Calculated properties

In the lab, Bi2Se3 (R-3m) shows a volume of 28.38 Å³/atom (diffraction). Within HSE06+D3, bismuth(III) selenide [C2/m, No. 12] is found to have a volume per atom of 27.9 A^3/atom. Within HSE06, chromium dioxide [Pbcn, No. 60] is found to have a Heyd–Scuseria–Ernzerhof (HSE06) energy gap E<sub>g</sub> of 0.00 eV.